First-principles data

Ni4CuAl5 (P4/mmm) | DFT (r2SCAN) | bare conduction-electron plasma energy E_p 6.46 eV | lowest bare plasma energy over all polarisations 5.81 eV | first (lowest) plasmon energy 17.78 eV | solar absorptivity of the opaque material 37 % | luminous transmittance of a 10 nm thick film 26 % | width of the energy range where the principal components of Re ε differ in sign 0.00 eV
TiV5Mn4 (P4/mmm) | DFT (r2SCAN) | Ti-site V_zz 1.98 ×10²¹ V/m² | asymmetry parameter of the electric field gradient at Ti 0.00 | Ti quadrupolar coupling constant C_Q (absolute value) 11.8 MHz | highest zero-field quadrupole resonance frequency of the Ti nuclei 2.53 MHz
NbTeSe (P3m1) | r2SCAN+rVV10 | mean Nb Bader volume 14.5 Å³ | mean Te Bader volume 31.5 Å³ | mean Se Bader volume 27.4 Å³
Ba2CaMg (P4/mmm) | DFT (r2SCAN) | Ca quadrupolar coupling constant C_Q (absolute value) 0.373 MHz | highest zero-field quadrupole resonance frequency of the Ca nuclei 0.080 MHz | Mg-site V_zz 0.13 ×10²¹ V/m² | asymmetry parameter of the electric field gradient at Mg 0.00 | Mg quadrupolar coupling constant C_Q (absolute value) 0.616 MHz | highest zero-field quadrupole resonance frequency of the Mg nuclei 0.185 MHz
Ag6ZnGa2 (C2/m) | DFT (r2SCAN) | average QTAIM charge of Ag -0.13 e | average QTAIM charge of Zn 0.33 e | average QTAIM charge of Ga 0.23 e
Ba3Pd7Au2 (R-3m) | DFT (r2SCAN) | density of states at the Fermi level with spin-orbit coupling 0.22 per eV per atom
WIr8 (I4/mmm) | DFT (r2SCAN) | bare conduction-electron plasma energy E_p 5.83 eV | lowest bare plasma energy over all polarisations 5.60 eV | first (lowest) plasmon energy 13.99 eV | LSPR quality factor −ε′/ε″ (λ = 633 nm) 0.15 | solar absorptivity of the opaque material 26 % | luminous transmittance of a 10 nm thick film 8 %
La2Fe2O7 (Fd-3m) | r2SCAN+U | d_NN(Fe–O) 1.99 Å | d_NN(La–O) 2.25 Å
YScIr2 (Fm-3m) | DFT (r2SCAN) | Y 4d orbital occupancy per atom 2.3 | centre of gravity of the occupied Y 4d states with respect to the Fermi energy -3.22 eV | Sc 3d orbital occupancy per atom 1.7 | centre of gravity of the occupied Sc 3d states with respect to the Fermi energy -2.82 eV | Ir 5d orbital occupancy per atom 8.1 | centre of gravity of the occupied Ir 5d states with respect to the Fermi energy -2.87 eV
Ta2Mn3Co (R-3m) | DFT (r2SCAN) | elastic shear modulus 128 GPa | Young modulus 313 GPa | lateral contraction ratio ν 0.22 | crystal density 11.8 g/cc | bulk modulus 185 GPa | universal anisotropy index (5G_V/G_R + K_V/K_R − 6) 0.11
Hf3As (C2/c) | DFT (r2SCAN) | average volume per atom 20 Å³/atom; vs experiment: volume = 19.83 Å³/atom (diffraction)
FeGaF5 (Immm) | r2SCAN+U shifted to the HSE06 gap | static refractive index n(0) 1.48 | ε_inf 2.18 | index of refraction n for 589 nm light 1.49 | birefringence Δn at long wavelengths 0.009 | birefringence (λ = 589 nm) 0.010 | Abbe value 71